We ran r2SCAN+rVV10 on a sheet of stibnite Sb2S3 (Pnma) (2 layers) and found that its calculated energy gap is 1.53 eV. As measured, bulk Sb2S3 (orthorhombic stibnite, Pnma) has a band gap of 1.7 eV (single crystal, optical absorption).
We ran DFT-HSE06 on the (110) surface of Sc2NiAg (P4/mmm) (9.0 Å film) and found that its calculated energy gap is 0.00 eV.